DFT results

At the DFT-PBE level, the (001) surface of HfVN2 (Pmmn) (5.1 Å film) shows a WF of 3.6 eV. According to DFT-r2SCAN, the (101) surface of YTi2Ga4 (I4/mmm) (8.3 Å film) has a WF of 4.5 eV. At the DFT-PBEsol level, the fcc copper (110) surface (7.5 Å film) shows a WF of 4.6 eV. In experiments on it, the work function is 4.7 eV (fcc, (110) face). At the DFT-r2SCAN level, the (001) surface of MgCuAl2 (Cmcm) (7.1 Å film) shows a WF of 4.1 eV. According to DFT-r2SCAN, the (110) surface of Ru3Ni (Cmc21) (4.5 Å film) has a WF of 4.8 eV. At the DFT-PBEsol level, the (010) surface of CoNi2Al3 (P21/m) (4.0 Å film) shows a WF of 4.8 eV. According to rev-vdW-DF2, a nanosheet of rhombohedral graphite (carbon) (No. 166) (2 layers) (remark: doubtful) has a WF of 4.5 eV. Measurements on C (bilayer graphene on H-terminated SiC, P63/mmc) find a work function of 4.92 eV (few layers, 2 layers, frequency-modulated Kelvin probe force microscopy). According to DFT-PBEsol, the (001) surface of rock-salt HfN (Fm-3m) (13.6 Å film) has a WF of 2.3 eV. In experiments on HfN (Fm-3m), the work function is 3.7 eV. At the DFT-PBE level, the rock-salt titanium nitride (110) surface (8.9 Å film) shows a WF of 3.0 eV. In the lab, TiN (Fm-3m) shows a work function of 4.7 eV. At the rVV10 level, a nanosheet of SnTiSe₄ (No. 10) (2 layers) shows a WF of 5.8 eV. At the DFT-PBE level, the ordered Sn₀.₅Ge₀.₅ (101̄0) surface (No. 194) (10.1 Å film) shows a WF of 4.1 eV. According to DFT-r2SCAN, the ordered Hf₀.₂₅Ti₀.₇₅ (0001) surface (No. 194) (9.3 Å film) has a WF of 4.5 eV.